Cu2 Hf1 Sb4 Sr1 in P4mm, tetragonal, pressurized to 2 GPa; DFT (PBE); atomic volume: 22.8 Å3/atom
chalcopyrite CdSiAs₂ in I4̄2d, tetragonal; DFT (r2SCAN) (remark: without LO-TO splitting); highest optical phonon frequency at Γ: 385 cm⁻¹
S8 Sn3 Ti1, nanosheet; DFT (PBEsol); calculated min. direct gap: 0.941 eV
C3 Si2 Zr1 in P6₃mc, hexagonal; SevenNet-0 (machine-learned potential); modulus of rigidity (Hill average): 67.18 GPa; Young's modulus (Voigt–Reuss–Hill average): 180.8 GPa; elastic constant C11: 311.9 GPa; elastic constant C12: 124.9 GPa; elastic constant C13: 125.4 GPa; elastic constant C33: 392.5 GPa
B1 N1, nanosheet, biaxial in-plane strain ε = +1%; PET-MAD-S 1.6 (machine-learned potential); lowest Γ-point phonon frequency excluding acoustic modes (imaginary reported as negative): 702.7 cm⁻¹
F1 Li1 in Fm3̄m, cubic; SevenNet-0 (machine-learned potential); atomic volume: 8.5 Å3/atom [expt.: volume = 8.17 Å³/atom (diffraction)]
C2 Ta1 Zr1 in Pmm2, orthorhombic, under biaxial strain of +1% in the (010) plane; MACE-MPA-0 (machine-learned potential); strain-induced change in total energy: 3.543 meV/atom; mean in-plane normal stress in the tension-positive convention: 4.470 GPa
RbSnBr3 in Pm-3m, -0.5% biaxial strain in the (111) plane; PET-MAD-S 1.6+D3(BJ) (machine-learned potential); strain-induced change in total energy: 0.131 meV/atom; mean in-plane normal stress in the tension-positive convention: -0.111 GPa
Pb5 Si1 Sn6 in P1, triclinic; PET-OMat-S (machine-learned potential); modulus of rigidity (Hill average): 13.54 GPa; Young's modulus (Voigt–Reuss–Hill average): 35.43 GPa; Hill-averaged Poisson ratio: 0.308; longitudinal sound speed in the polycrystalline material: 2.742 km/s; transverse wave speed cT in a polycrystalline solid: 1.444 km/s; Debye temperature derived from elastic moduli: 143.2 K
Ge1 Si1 in Cc, monoclinic, under biaxial strain of -3% in the (010) plane, other dimensions fixed; DFT (PBEsol) (remark: doubtful); strain-induced change in total energy: 25.95 meV/atom
Au2 Cs1 Ge8 Rb5 in Pmm2, orthorhombic, under biaxial strain of -1.6% in the (001) plane; DFT (PBEsol); calculated min. direct gap: 0.970 eV
Hf1 O6 Zr2 in P3̄m1, trigonal; MACE-MPA-0 (machine-learned potential) (remark: without LO-TO splitting); highest optical phonon frequency at Γ: 630 cm⁻¹
Ca1 O6 Sn1 Sr1 Ti1 in Pmmm, orthorhombic; DFT (PBEsol) (remark: doubtful); CBM effective mass: 1.71 m0
Pt3 S2 Se3 Te1 in R3, rhombohedral; DFT (PBEsol) (remark: doubtful); unit-cell parameter c: 14.99 Å
YNb in R-3m; PET-OMat-S (machine-learned potential); E − E(Cm): 183.5 meV/atom
Hf1 N4 O2 Si2 Ti1 in P1, triclinic; LDA+U; CBM effective mass: 1.48 m0
C3 O8 Si1 in C2, monoclinic; SevenNet-l3i5 (machine-learned potential); ΔHf: -1.29 eV per atom
Fe1 Ni3 in Pmmn, orthorhombic, strained +1.5% in shear between [100] and [001]; DFT (PBE); electronic density of states near the Fermi level (within about 0.2 eV): 0.883 states/eV per atom; spin polarization P close to the Fermi level: -63.61 %; largest on-site spin moment: 2.893 Bohr magnetons; strain-induced change in total energy: 0.535 meV/atom; shear stress τ: 0.882 GPa [expt.: unstrained Fe1 Ni3 (phase not stated): ordered moment = 2.91 μB (for Fe)]
Nb1 Si2 Ti1 in Immm, orthorhombic, ε_[010] = -3.6%, uniaxial; PET-MAD-S 1.6 (machine-learned potential) (remark: without LO-TO splitting); highest optical phonon frequency at Γ: 367 cm⁻¹
Ni1 Pd1 Ru1 Si6 in P3m1, trigonal; RPBE; calculated energy gap: 0.00 eV
Mo3 S8 Ta1 in P6̄m2, hexagonal, under biaxial strain of +4.5% in the (0001) plane, other dimensions fixed; vdW-DF-cx; calculated energy gap: 0.00 eV
K4Cl3Br in Pmmm; DFT (LDA); CBM effective mass: 0.35 m0
C15 SrIr₂; DFT (PBEsol); electronic density of states near the Fermi level (within about 0.2 eV): 1.017 states/eV per atom
Al4 As1 P2 Sb1 in Pmm2, orthorhombic; PBE+D3 (remark: without LO-TO splitting); highest optical phonon frequency at Γ: 400 cm⁻¹
CuAu-ordered Ga₂PAs; SCAN; atomic volume: 21.5 Å3/atom
InGa3O6 in R3; DFT (PBEsol); atomic volume: 10.4 Å3/atom
Ca1 Cu1 Gd1 O4 in I4mm, tetragonal, in the unit cell of SrGdCuO₄; DFT (PBEsol); net magnetization: 1.00 Bohr magnetons per atom
KLiNb2O6 in R3; MACE-MPA-0 (machine-learned potential); lowest Γ-point phonon frequency excluding acoustic modes (imaginary reported as negative): 45.82 cm⁻¹
A15 Cr₃Si, under biaxial strain of +2% in the (110) plane, other dimensions fixed; SCAN; electronic density of states near the Fermi level (within about 0.2 eV): 0.683 states/eV per atom
Cd1 Hg1 S5 Zn3 in R3m, rhombohedral, under biaxial strain of -2.25% in the (112̄0) plane; Stillinger-Weber (force field); strain-induced change in total energy: 10.14 meV/atom; mean in-plane normal stress in the tension-positive convention: -3.420 GPa
Mo1 O15 Sr5 V4 in C2/m, monoclinic; PBE+U; largest on-site spin moment: 1.730 Bohr magnetons
Mo1 O4 Se1 in P2/m, monoclinic, pressurized to 7.5 GPa; optB88-vdW+U; electronic density of states near the Fermi level (within about 0.4 eV): 0.125 states/eV per atom; largest on-site spin moment: 1.693 Bohr magnetons